Simulation summary

compound	space group	case	functional	remark	volume [Å^3/atom]	measured
BrH4N phase III	-	+1.5% uniaxial strain along [100]	r²SCAN+D3(BJ)	-	10.9	unstrained BrH4N (P4/nmm): volume = 11.70 Å³/atom (diffraction)
MnGaAl2	I4/mmm	-	HISS	doubtful	16.1	-
H2As2ZrO6	P-3m1	-	DFT-LDA	-	12.8	-
ordered Sc0.5Al0.5N	R3m	-	DFT (PBEsol)	-	12.3	-
Cl4CsCu2Tl	I222	-	HSEsol+SOC	-	29.8	-
Co4NiPdY6	I4/mmm	+2.4% uniaxial strain along [100]	HSE06 hybrid DFT	-	20.9	-
Ag2CoSnTe4	I-42m	-	r2SCAN meta-GGA	not the ground state	31.5	-
Br4Cu2Zn	I-42m	-	r2SCAN meta-GGA	-	25.4	-
Cu2CdGeS2Se2	Fmm2	-	HISS+SOC	-	21.4	-
TiRhAg2	I4/mmm	at 1.5 GPa	OFR2	-	15.2	-
ordered Cd0.8Zn0.2S	I-4m2	-	SevenNet-l3i5 (machine-learned potential)	-	24.9	-
omega-phase Nb	-	+1.5% uniaxial strain along [1-100]	HSEsol	-	17.9	unstrained Nb (Im-3m): volume = 18.07 Å³/atom (diffraction)
BiGaO2S	P4mm	-	DFT-LDA	-	15.8	-
Ca3Nb2O9Sr	P-3m1	-	SevenNet-0+D3(BJ) (machine-learned potential)	-	15.3	-
TiSn	I4/mmm	-	DFT (PBEsol)	-	21.0	-
ordered HfGeSe0.5S0.5	P4mm	-	r2SCAN meta-GGA	-	18.1	-